HSE06@PBE gives ordered SnSe1.25S0.75 (Cm, monoclinic) ((010) in-plane biaxial strain of +2%) a computed band gap of 0.97 eV.

PBEsol gives Ge5SnN8 (Pm) (-1% biaxial strain in the (100) plane) a computed band gap of 1.35 eV.

PBE0 gives ordered Sn0.25Si0.75C (P3m1, trigonal) ((0001) in-plane biaxial strain of -3%) a computed band gap of 2.18 eV.

r2SCAN predicts that PtCu5Al2 (R-3m, rhombohedral) (at 6 GPa) has a computed band gap of 0.00 eV.

PBEsol predicts that a sheet of MoReS3Se (-0.5% biaxial strain in its plane) has a computed band gap of 0.00 eV.

HSE06@PBE gives alpha-molybdenum(III) chloride (-3.6% biaxial strain in (001), no Poisson relaxation) a computed band gap of 2.60 eV.

GW (G₀W₀@PBE) gives matlockite-type bismuth(III) oxyiodide a computed band gap of 2.43 eV. In the lab, it shows a band gap of 1.89 eV.

PBE0+D3(BJ) predicts that ordered In0.25Ga0.75As (R3m, rhombohedral) has a computed band gap of 1.05 eV. Experiment gives In0.25Ga0.75As (alloy, F-43m) a band gap of 1.18 eV (film, strained on GaAs, optical measurement).

r2SCAN+D3(BJ) predicts that LiBiSCl2 (Cmcm, orthorhombic) has a computed band gap of 2.75 eV.

HSE06@PBE gives ordered In0.5GaAl0.5S3 (R3, rhombohedral) a computed band gap of 1.95 eV.

r2SCAN gives AuPb2Sn2 (Ccc2) (+2% biaxial strain in the (001) plane, other dimensions held) a computed band gap of 0.00 eV.

PBEsol gives Na6CTe (Pmmm, orthorhombic) a computed band gap of 0.00 eV.

LDA predicts that InGaAlAs3 (Imm2, orthorhombic) has a computed band gap of 0.53 eV.

LDA predicts that TiSn3S8 (R-3m, rhombohedral) has a computed band gap of 0.36 eV.

HSE06@PBE gives disodium selenite (Na2SeO3) (P321, trigonal) ((0001) in-plane biaxial strain of +0.75%) a computed band gap of 5.36 eV.

WC predicts that CoPdSi2 (P21, monoclinic) (keeping the CoNiSi2 lattice) has a computed band gap of 0.00 eV.

PBEsol predicts that ordered W0.75Mo0.25Te2 (P-6m2, hexagonal) has a computed band gap of 0.72 eV.

PBE+D3 gives copper thiogallate (CuGaS2) (P3m1, trigonal) (-3% biaxial strain in (0001), no Poisson relaxation) a computed band gap of 0.00 eV. Experiment gives unstrained CuGaS2 (phase not stated) a band gap of 2.4 eV (approximate).

HSEsol predicts that ordered Ba0.5Sr0.5O (R-3m, rhombohedral) (-4.5% biaxial strain in (0001), no Poisson relaxation) has a computed band gap of 3.75 eV.

GW (G₀W₀@PBE) gives Si2GeO6 (C2, monoclinic) a computed band gap of 7.94 eV.

PBE0@PBE predicts that InGa2N3 (I-4m2, tetragonal) (+2% uniaxial deformation along [001]) has a computed band gap of 2.35 eV.

revPBE predicts that Zn2HfGeO6 (R3, rhombohedral) has a computed band gap of 3.14 eV.

HSE06 gives double perovskite Ba2MgMoO6 a computed band gap of 3.42 eV. In experiments on it, the band gap is 2.7 eV (powder, diffuse reflectance).

HSE06@PBE gives ordered Mg1.5Zn0.5SiO4 (R-3m, rhombohedral) a computed band gap of 5.47 eV.